Crystal, Space group, System, Theory, Remark, Result, experimental value
Cs4ZnCdSb2H2, Pm, "+1% uniaxial strain along [001], other dimensions held", r²SCAN, -, m_e* 0.42 mₑ, -
CrNi5Ti6, Cmmm, -, HSE06, -, theoretical VBM–CBM gap 0.00 eV, -
Cr5Ir, P4/mmm, -, MACE-MPA-0 (machine-learned potential), -, V/N 12.4 Å3/atom, -
Ag12Bi3Sn, P4/mmm, -, r²SCAN, -, incompressibility 83 GPa, -
Al5As4GaSb2, P3m1, -, revTPSS, -, theoretical VBM–CBM gap 0.00 eV, -
HgMg2Se2Te, Cm, -, TPSSh, -, theoretical VBM–CBM gap 1.85 eV, -
AlSn2TaO6, Fm-3m, -, HSE06, -, threshold energy for strong absorption (10 per micrometer) 3.323 eV; reflectance at 589 nm 20.91 %; refractive index at 589 nm 2.685; refractive index at 193 nm 2.493; optical constant k at λ = 193 nm 2.850, -
Co5IrPt2, Amm2, -, HSE12, -, theoretical VBM–CBM gap 0.00 eV, -
GeP3Zr2, P-4m2, on the lattice of Zr2GeAs3, HSE06, -, density of states within about 0.2 eV of the Fermi energy 0.294 states/eV per atom, -
FeMnNiPt, P4mm, at 3 GPa, PBEsol, not the ground state, total magnetic moment per atom 1.89 μ_B/atom, -
Ag2Ba2O2Se, Immm, -, PBEsol, -, V/N 20.9 Å3/atom, -
delafossite CuO2Sc, R-3m, +4.5% biaxial strain in the (0001) plane, rigid-ion Morse (force field), -, V/N 13.7 Å3/atom, unstrained CuO2Sc (R-3m): volume 12.75 Å³/atom (diffraction)
MgPb3S6Sn2, P3m1, -0.5% biaxial strain in the (0001) plane, SevenNet-0 (machine-learned potential), -, strain energy 0.241 meV per atom; average in-plane stress (tensile positive) -0.303 GPa, -
As4BGaIn2, I-42m, -, HSE06, -, theoretical VBM–CBM gap 0.66 eV, -
BaBi2Ca4P2Sr, P4mm, P4mm order with 100% unlike pairs, r²SCAN, -, relative energy vs. I4mm ordering 3.695 meV per atom, -
TaCoGe, P42/mmc, -, RPA@r2SCAN, -, relative energy vs. F-43m ordering 374.2 meV per atom, -